DFT results

formula; space group; system; theory; remark; result; experiment
MgZnO2; P3m1; -1% biaxial strain in the (10-10) plane; r²SCAN+D4; -; "ε_∞ (isotropic average) 3.723; mean long-wavelength refractive index 1.930"; -
LaAlO3; Imma; -; PBEsol; -; "ε_∞ (isotropic average) 4.756; mean long-wavelength refractive index 2.181"; "LaAlO3 (perovskite, R-3c): electronic permittivity = 4.51 (single crystal, FTIR reflectivity with factorized TO-LO fit); LaAlO3 (phase not stated): refractive index = 4.98 (at 299792 nm, at 1 THz)"
Na₂O₆IBr; Cm; -; PBEsol; -; "ε_∞ (isotropic average) 2.329; mean long-wavelength refractive index 1.526"; -
B1 aluminum nitride; -; -2% biaxial strain in the (111) plane; PBE; -; "ε_∞ (isotropic average) 4.943; mean long-wavelength refractive index 2.223; optical anisotropy Δn (n_e − n_o) 0.031"; "unstrained AlN (P63mc): electronic permittivity = 4.6; unstrained AlN (wurtzite, P63mc): refractive index = 2.2 (300 K)"
Ge3Si3N8; Imm2; -; r2SCAN; -; "ε_∞ (isotropic average) 5.704; mean long-wavelength refractive index 2.388"; -
gamma-copper(I) iodide; F4̄3m; at 4 GPa; PBE; -; ε_∞ (isotropic average) 6.481; CuI (F-43m) at ambient pressure: electronic permittivity = 4.84
Sr₂ZnN₂; I4/mmm; -; PBEsol; doubtful; "ε_∞ (isotropic average) 6.451; mean long-wavelength refractive index 2.540"; -
ordered AlAs₀.₅Sb₀.₅; P4̄m2; -; PBE; doubtful; "ε_∞ (isotropic average) 11.11; mean long-wavelength refractive index 3.333"; -
LiNiO₆Br; P312; on the lattice of LiNiO6I; PBE; doubtful; ε_∞ (isotropic average) 7.565; -
MgZnTe2; R3m; -; PBEsol; doubtful; "ε_∞ (isotropic average) 7.287; mean long-wavelength refractive index 2.700"; -
anatase titanium dioxide; -; -; PBEsol; -; "ε_∞ (isotropic average) 6.726; mean long-wavelength refractive index 2.594; optical anisotropy Δn (n_e − n_o) -0.107"; electronic permittivity = 6.25 (anatase, at 600 nm), refractive index = 2.6 (anatase, at 589 nm, natural mineral), size of the birefringence = 0.073 (anatase, at 589 nm)
MgHgS2; P-4m2; -2.4% biaxial strain in the (001) plane; PBEsol; doubtful; "ε_∞ (isotropic average) 6.414; mean long-wavelength refractive index 2.533"; -
ZrSiC2; P3m1; -1.6% biaxial strain in the (0001) plane; r2SCAN; doubtful; "ε_∞ (isotropic average) 13.18; mean long-wavelength refractive index 3.631"; -
YGaN2; Pmc21; -; PBEsol; doubtful; "ε_∞ (isotropic average) 6.867; mean long-wavelength refractive index 2.621"; -
chalcopyrite magnesium silicon arsenide; -; -; PBE; doubtful; "ε_∞ (isotropic average) 10.22; mean long-wavelength refractive index 3.197"; -
ordered In₀.₅Al₀.₅N; P3m1; -; PBE; doubtful; "ε_∞ (isotropic average) 6.381; mean long-wavelength refractive index 2.526"; -
ordered Sc₀.₅Al₀.₅N; P3m1; at 3 GPa; LDA; -; ε_∞ (isotropic average) 5.930; -
wurtzite cadmium sulfide; -; -1.2% biaxial strain in the (11-20) plane; PBEsol; doubtful; "ε_∞ (isotropic average) 6.248; mean long-wavelength refractive index 2.500"; unstrained CdS (P63mc): electronic permittivity = 5.24, refractive index = 2.44 (single crystal, at 633 nm, light polarisation listed as parallel, [100] acoustic wave)
zinc-blende magnesium telluride; -; -; PBE; -; "ε_∞ (isotropic average) 5.554; mean long-wavelength refractive index 2.357; optical anisotropy Δn (n_e − n_o) 0.000"; -
Cd4S3Se; P3m1; -; PBEsol; doubtful; "ε_∞ (isotropic average) 6.723; mean long-wavelength refractive index 2.593"; CdSe0.25S0.75 (alloy, P63mc): refractive index = 2.32 (film, transmission)
chalcopyrite MgSnP₂; -; -; PBE; doubtful; "ε_∞ (isotropic average) 9.313; mean long-wavelength refractive index 3.052"; -
CuAu-ordered GaAlAs2; P-4m2; -; PBE; doubtful; ε_∞ (isotropic average) 11.98; -
K₄Ag₂AsBi; Amm2; +3% biaxial strain in the (001) plane, other dimensions held; PBEsol; doubtful; "ε_∞ (isotropic average) 7.706; mean long-wavelength refractive index 2.776"; -
rutile GeO2; P42/mnm; +3% biaxial strain in the (001) plane; PBE; doubtful; "ε_∞ (isotropic average) 4.678; mean long-wavelength refractive index 2.163"; "unstrained GeO2 (P42/mnm): electronic permittivity = 4.4 (along c); unstrained GeO2 (tetragonal, rutile, P42/mnm): refractive index = 2.05"